{"formula": "rock-salt strontium telluride", "sg": "Fm-3m, no. 225", "lab value": "smallest direct gap = 3.6 eV (optical spectroscopy)", "xc": "GW (G0W0 from PBE)", "theoretical band gap [eV]": 2.90}